First-principles data

CdZn2O3 in P63mc, As substituting for O (next to 3 Cd and 1 Zn), 1 in 18 | DFT (PBE) | net spin moment of the cell: 1 μB | largest spin moment on one atom: 0.298 μB
HfTi3 in P4/mmm, (110) surface, 8.5 Å film | r²SCAN+SOC (remark: doubtful: it includes the strain energy of another functional's geometry) | surface energy: 1.69 J/m²
Al₃Co in Pm-3m, cubic | PET-OMat-S (machine-learned potential) | volume: 13.6 Å³ per atom
Ga₂AlN₃(11-20) in P3m1, trigonal, 9.5 Å film | DFT-LDA | electron affinity: 3.99 eV
AsP₂N₅ in Cm, monoclinic | DFT (PBEsol) | static dielectric constant: 11.2
germanium telluride, two-dimensional structure | HSE06 hybrid DFT | ionization potential: 4.39 eV
diiron boride in I4/mcm, tetragonal | r2SCAN meta-GGA (remark: doubtful: it includes the strain energy of another functional's geometry) | formation energy: -0.22 eV per atom [measured: formation enthalpy = -17 kcal/mol (298 K)]
Hf₂TiS₆ in P-3m1, trigonal, indium on the hafnium site, 12.5% In | HSE06 hybrid DFT | calculated widest gap near the Fermi level: 0.764 eV | calculated gap between filled and empty levels: 0.000 eV
chalcopyrite cadmium tin phosphide in I-42d, tetragonal | DFT (PBE) | lattice constant a: 5.979 Å | lattice constant c: 11.72 Å | density: 4.646 g/cm³ | mean distance to the nearest neighbour: 2.561 Å | mean distance from Cd to its 4 nearest neighbours: 2.594 Å [measured: a = 5.9, c = 11.52 Å, density = 4.85 g/cm³ (chalcopyrite, 298 K, X-ray)]
Mo3ReS8 in Pm, sheet, 2 layers | PBE+D3(BJ) | cleavage energy: 0.60 J/m²
TiNi₃Al₂(11-20) in P-3m1, trigonal, 6.1 Å film | DFT (PBE) | density of states within about 0.2 eV of the Fermi level: 0.621 states/eV per atom
Fe3Ge in P63/mmc | DFT-LDA | volume: 10.7 Å³ per atom [measured: volume = 12.21 Å³/atom (diffraction)]
Ge3Si13 in Cm, neutral Ge vacancy (site 3 of 3), 32-atom cell, Si-rich | DFT (PBE) | formation energy: 3.45 eV
ordered Mg₀.₁₂₅Zn₀.₈₇₅O in P3m1, trigonal, phosphorus on the oxygen site (site 7 of 8), 1 in 24 | PBE0 | calculated widest gap near the Fermi level: 1.007 eV | calculated gap between filled and empty levels: 0.000 eV | net spin moment of the cell: 1 μB | largest spin moment on one atom: 0.292 μB
Mg₂ZnO₃ in P-3m1, trigonal, neutral oxygen vacancy (next to 3 Mg and 3 Zn), under +1.2% of biaxial strain in the (0001) plane ({111} on the underlying cubic axes), 24-atom cell | DFT-LDA | mean outward shift of the defect site's first shell of neighbours: -0.040 Å | largest shift of a host atom: 0.142 Å
α-quartz germanium dioxide in P3₂21, trigonal | DFT (PBEsol) | formation energy: -1.70 eV per atom [measured: formation enthalpy = -132.6 kcal/mol (hexagonal)]
ordered GeTe₀.₇₅S₀.₂₅ in Pm-3m, cubic | DFT (PBE) (remark: doubtful: the cell and its end members may not have kept one structure) | energy of mixing from GeS and GeTe in the Fm-3m structure: 67.98 meV/atom
RuCoSi₂(0 0 1) in P2₁, monoclinic, 4.6 Å film | r2SCAN meta-GGA | work function: 4.54 eV
BaCu₂Bi₂O₈ in R-3, rhombohedral | DFT (PBEsol) | volume: 14.5 Å³ per atom
ordered Zr₀.₅Ti₀.₅S₃, two-dimensional structure | r2SCAN meta-GGA | mean electron effective mass: 0.68 electron masses
BaSrSnTiO6 in Pmm2 | RPBE (remark: doubtful) | hole mass (harmonic mean over directions): 1.169 m_e
Ga₃AlN₂P₂ in P3m1, trigonal | HSE06 hybrid DFT | calculated gap between filled and empty levels: 0.060 eV
3R-MoSe2 in R3m, sheet, 3 layers | PBE+D3(BJ) | cleavage energy: 0.57 J/m²
Co2ZrSi2 in I4/mmm, (100) surface, 5.6 Å film | vdW-DF2 (remark: doubtful: it includes the strain energy of another functional's geometry) | surface energy: 2.14 J/m²